Computed values

According to optB86b-vdW, GaSc5N6 (space group C2/m) (remark: doubtful: it includes the strain energy of another functional's geometry) has a formation energy of -1.80 eV/atom.
At the PBE+D4 level, a sheet of GaLiSSe (remark: doubtful: the cell's symmetry or starting geometry may have kept it from a lower structure) shows a work function Φ of 6.63 eV.
At the GGA-PBE level, La2O2Te (space group I4/mmm) (-2% biaxial strain in the (001) plane) shows a min. optical phonon freq. at Γ (imag. as negative) of 74.21 cm-1 and an average high-frequency dielectric constant of 7.174.
According to r²SCAN, ZrSiC2 (space group P3m1) has an a-axis lattice constant of 3.310 Å, a lattice constant c of 16.85 Å, a ρ of 4.465 g/cm³, an average nearest-neighbor distance of 1.985 Å, a minimum first-shell distance around C of 1.880 Å and a longest C bond length in the first coordination shell of 2.211 Å.
At the GGA-PBEsol level, HfGe2SiO8 (space group P3m1) shows a formation energy of -2.29 eV/atom.
According to PBE+D3(BJ), B2 LaMg (space group Pm-3m) (biaxially strained by -3% in the (001) plane) has an electronic DOS in a window of about ±0.2 eV centered on the Fermi energy of 0.993 states/eV per atom, a mean Fermi velocity ⟨vF⟩ of 3.883 10⁵ m/s, a strain energy of 7.803 meV per atom and a mean in-plane stress σ∥ (positive = tensile) of -1.332 GPa.
At the GGA-PBEsol level, Al2Cu2Ag2Au3 (space group P3m1) (lattice parameters set to Au3Ag2Cu2In2 values) shows an electronic DOS in a window of about ±0.2 eV centered on the Fermi energy of 0.291 states/eV per atom.
At the PET-OMAD-S (machine-learned potential) level, Zr3Si3N8 (space group P31c) (remark: without LO-TO splitting) shows a highest Γ-point phonon frequency of 933 cm-1.
According to r²SCAN, VZrP (space group Pnma) (biaxially strained by -1% in the (100) plane) has a V/N of 15.1 Å³/atom. As measured, unstrained VZrP (Pnma) has a volume of 15.39 Å³/atom (diffraction).
According to PBE+D3(BJ), Cd2Sn3MgO6 (space group P4mm) (pressure: 1.5 GPa) has a calculated energy band gap of 0.33 eV.
According to GFN1-xTB (tight binding), SnPb4Se5 (space group I4/mmm) has an elastic modulus C44 of 15.86 GPa, a Poisson's ratio νH in the Hill approximation of 0.295, an aggregate compressional wave velocity VP of 4.249 km s⁻¹, a transverse sound velocity vt of the polycrystalline aggregate of 2.290 km s⁻¹ and a Debye temperature ΘD from the average sound velocity of 259.5 K.
According to GGA-PBEsol, ZnMgO2 (space group R-3m) (-3% [0001] uniaxial strain, lateral dimensions fixed) has a calculated energy band gap of 2.78 eV. Experiment gives ZnMgO2 (alloy, P63mc) a band gap of 4.5 eV (film).
At the GGA-PBE level, HfZrO4 (hafnium zirconate) (space group P-4m2) (biaxially strained by -1.5% in the (001) plane) shows a strain perpendicular to the (001) plane of 0.702 %.
At the PBE0@PBE level, ZnCdS2 (space group P63mc) (+2% (10-10) biaxial strain, out-of-plane dimension fixed) shows a calculated smallest valence-to-conduction band gap at the same k-point of 2.981 eV.
According to GGA-PBEsol, CuAu-type PtNi has an electronic DOS in a window of about ±0.2 eV centered on the Fermi energy of 1.521 states/eV per atom, a mean Fermi velocity ⟨vF⟩ of 3.192 10⁵ m/s, a spin polarisation near the Fermi level of -59.15 % and a maximum local spin moment of 0.799 μB. As measured, Ni0.5Pt0.5 (alloy, Fm-3m) has an ordered moment of 0.28 μB (for Ni, magnetic diffuse neutron scattering).
According to HSEsol, PbSnZr2Ba4O12 (space group I4/mmm) (+3.38% [110]/[001] shear strain) has a calculated energy band gap of 2.63 eV.